{"formula": "ScWN3", "sg": "P21/m", "case": "(001) surface, 15.0 Å film", "xc": "MS2", "IP [eV]": 5.4}
{"formula": "U2Ir2Sn", "sg": "No. 127", "case": "(1 0 0) surface plane, 7.6 Å film", "xc": "rVV10", "computed band gap [eV]": 0.0}
{"formula": "Nb3Te2", "sg": "No. 139", "case": "2D slab, 2 layers", "xc": "r2SCAN+D3(BJ)", "mean density of states in a window of roughly ±0.2 eV centred on E_F [states/eV per atom]": 0.458}
{"formula": "YVO3", "sg": "Pnma", "xc": "r2SCANh", "computed maximum gap around the Fermi energy [eV]": 1.670, "computed electronic gap between occupied and empty levels [eV]": 1.670, "largest local magnetic moment (spin contribution) [μ_B]": 1.634, "lab value": "band gap 1.5 eV (orthorhombic perovskite, G-type spin and C-type orbital order, single crystal, 10 K, reflectivity with Kramers-Kronig analysis), ordered moment 1.72 μB (low-temperature perovskite phase (below 75 K), single crystal, for V, neutron diffraction magnetic refinement)"}
{"formula": "Sc2TiNbGe2", "sg": "No. 115", "xc": "r2SCAN+SOC", "mean density of states in a window of roughly ±0.4 eV centred on E_F [states/eV per atom]": 0.687}
{"formula": "MgHg2Te3", "sg": "No. 44", "xc": "HLE16", "remark": "doubtful", "orientationally averaged electronic relative permittivity ε_r,∞": 8.176, "directionally averaged long-wavelength refractive index": 2.859}
{"formula": "Sr2Ca2Bi2S", "sg": "No. 139", "xc": "DFT-HSE06", "computed lowest direct bandgap [eV]": 1.196, "orientationally averaged effective hole mass (harmonic average) [m0]": 0.238}
{"formula": "MoCo2Al", "sg": "P4/mmm", "case": "(110) surface, 3.8 Å film", "xc": "DFT (LDA)", "electron work function [eV]": 4.8}
{"formula": "RbMnBr3", "sg": "P63/mmc", "xc": "HISS", "remark": "not the ground state", "volume per atom [Å3/atom]": 32, "lab value": "volume 31.55 Å³/atom (diffraction)"}
{"formula": "Bi5SbTe2S7", "sg": "No. 8", "xc": "rev-vdW-DF2", "ΔH_f [eV atom⁻¹]": -0.4}
{"formula": "V4MoCr3", "sg": "No. 47", "case": "neutral chromium antisite on the molybdenum site (Cr_{Mo}), 32-atom cell", "xc": "LDA (VWN)", "mean density of states in a window of roughly ±0.4 eV centred on E_F [states/eV per atom]": 1.008}
{"formula": "Ta2WB2", "sg": "No. 127", "case": "(1 0 0) surface plane, 15.2 Å film", "xc": "vdW-DF3-opt1", "mean density of states in a window of roughly ±0.2 eV centred on E_F [states/eV per atom]": 0.420}